DFT results

ordered Sc$_{0.5}$Al$_{0.5}$N in P4/mmm, +2.4% (100) biaxial strain, out-of-plane dimension fixed by GW (G₀W₀@LDA) -> computed band gap 1.74 eV
Ni in Fm$\bar{3}$m by GGA-PBE -> density of states within about 0.2 eV of the Fermi level 1.710 states/eV per atom, mean Fermi velocity 2.747 10⁵ m/s, spin polarisation near the Fermi level -79.63 %, shear modulus (Hill average) 93.07 GPa, Young's modulus (Hill average) 241.0 GPa, elastic constant C11 273.3 GPa; vs observed: shear modulus 77 GPa, Young's modulus 210 GPa (298 K), C11 248.1 GPa (fcc, 298 K)
ScTaO4 in P-1 by LAK -> computed smallest direct gap 4.186 eV
spinel Sn$_{3}$N$_{4}$ in Fd$\bar{3}$m, at 6 GPa by LDA (remark: doubtful) -> hole mass (harmonic mean over directions) 0.819 m_e
AlInGa6Sb8 in F-43m, +3% biaxial strain in the (110) plane by r²SCAN -> volume 31.1 Å³/atom
ZnAl$_{2}$S$_{4}$ in Fd$\bar{3}$m by LDA -> computed smallest direct gap 2.323 eV
TaWGe$_{2}$Si$_{2}$ in C2 by GGA-PBE -> energy of formation -0.07 eV/atom
CuCo$_{3}$Cr$_{4}$O$_{12}$ in R3 by PBE+U -> volume 10.1 Å³/atom
CdZnTe2 in P3m1, -1% biaxial strain in the (0001) plane by GGA-PBE -> hole mass (harmonic mean over directions) 0.179 m_e, energy relative to the unstrained cell 1.855 meV/atom, mean in-plane stress, positive in tension -0.783 GPa
Al$_{3}$B$_{5}$As$_{8}$ in Pm by SevenNet-0 (machine-learned potential) (remark: doubtful: it includes the strain energy of another functional's geometry) -> energy of formation 0.09 eV/atom
Zr$_{4}$LiAlC$_{2}$ in P$\bar{6}$m2 by PET-OMat-S (machine-learned potential) -> lowest optical phonon at the zone centre (negative if imaginary) 45.04 cm⁻¹
Sc2InGaN4 in Pmm2, -0.5% biaxial strain in the (001) plane by GGA-PBE -> longest distance from Ga to its first shell of neighbours 2.266 Å, strain normal to the (001) plane 0.278 %
W$_{5}$MoN$_{6}$ in Pmm2 by WC -> density of states within about 0.4 eV of the Fermi level 0.492 states/eV per atom
GeSe, 2D form, uniaxial strain ε$_{xx}$ = +2.4%, x ∥ shortest lattice vector by WC (remark: doubtful) -> hole mass (harmonic mean over directions) 0.090 m_e
InAl$_{2}$P$_{3}$ in P3m1 by GGA-PBEsol -> elastic constant C33 152.1 GPa, elastic constant C44 35.34 GPa, Poisson's ratio (Hill average) 0.282, Vickers hardness (empirical estimate) 6.092 GPa, longitudinal speed of sound in a polycrystal 6.361 km/s, transverse speed of sound in a polycrystal 3.502 km/s
SnPbSTe in R3m, at 1.5 GPa by rev-vdW-DF2 (remark: doubtful) -> shortest distance from Pb to its first shell of neighbours 2.969 Å, longest distance from Pb to its first shell of neighbours 3.193 Å
ZrWN$_{2}$ in P$\bar{3}$m1 by HSEsol -> computed band gap 0.00 eV
MnBi in P6$_{3}$/mmc, -2.25% (11$\bar{2}$0) biaxial strain by AM05 -> net moment 1.67 μB/atom; vs observed: MnBi (P63/mmc): net moment 2.05 μB/atom (at 5 K, by magnetometry, on a single crystal)
HfSnS4 in Pc by GGA-PBEsol (remark: doubtful: it includes the strain energy of another functional's geometry) -> energy of formation -0.88 eV/atom
PtZnSeTe in P4/mmm by GGA-PBEsol -> volume 19.8 Å³/atom
L12 TaRh3 in Pm-3m by GGA-PBEsol (remark: without LO-TO splitting) -> top optical phonon 229 cm-1
BN in P$\bar{6}$m2, +3% (0001) biaxial strain, out-of-plane dimension fixed by LDA (remark: doubtful) -> hole mass (harmonic mean over directions) 0.919 m_e
CoNiCu in I4mm by EAM (force field) -> elastic constant C44 104.3 GPa, Poisson's ratio (Hill average) 0.304, longitudinal speed of sound in a polycrystal 5.317 km/s, transverse speed of sound in a polycrystal 2.821 km/s, elastic Debye temperature 418.6 K
Ga3AlAs4 in Cm, -4.5% biaxial strain in the (010) plane, other dimensions held by HSE06@PBE -> computed smallest direct gap 1.470 eV; vs observed: Ga0.75Al0.25As (alloy, F-43m): band gap 1.81 eV (film, 300 K, direct, reflectivity)
HfO$_{2}$ in P4$_{2}$/mnm, keeping the RuO$_{2}$ lattice by GGA-PBE -> computed band gap 4.55 eV; vs observed: unstrained HfO2 (phase not stated): band gap 5.8 eV (approximate value)
In$_{2}$Te$_{3}$, 2D form, +2.25% in-plane biaxial strain by LDA -> mean distance to the nearest neighbour 2.904 Å, height between the outermost atoms 6.804 Å, shortest distance from Te to its first shell of neighbours 2.850 Å, longest distance from Te to its first shell of neighbours 3.120 Å
LuScAl$_{2}$O$_{6}$ in Imm2, keeping the LaScAl$_{2}$O$_{6}$ lattice by GGA-PBEsol -> lowest optical phonon at the zone centre (negative if imaginary) -75.84 cm⁻¹, mean electronic relative permittivity 4.406, long-wavelength refractive index (mean over directions) 2.099
monoclinic WO$_{3}$ in P2$_{1}$/c, +2% (001) biaxial strain by HSE06@PBE -> computed smallest direct gap 2.878 eV; vs observed: unstrained WO3 (P21/c): smallest direct gap 3.5 eV (direct optical gap, photoelectrochemical)
Mn2PtPd5 in P4/mmm by LDA (remark: doubtful: it includes the strain energy of another functional's geometry) -> energy of formation -0.09 eV/atom
SnGeSi4 in C222 by PET-MAD-S 1.6 (machine-learned potential) -> shear modulus (Hill average) 44.01 GPa, Young's modulus (Hill average) 110.3 GPa, highest zone-centre vibration of the computed cell 462.2 cm⁻¹, energy relative to the Imm2 order 0.594 meV/atom, Poisson's ratio (Hill average) 0.254, Vickers hardness (empirical estimate) 6.645 GPa
ordered Al$_{0.75}$In$_{0.25}$P in Amm2, uniaxially strained by +0.75% along [100] by GGA-PBE -> energy relative to the unstrained cell 0.417 meV/atom, uniaxial stress, positive in tension 0.823 GPa
ordered NbSe$_{1.5}$Te$_{0.5}$ in P3m1 by PBE+D3(BJ) -> volume 21.7 Å³/atom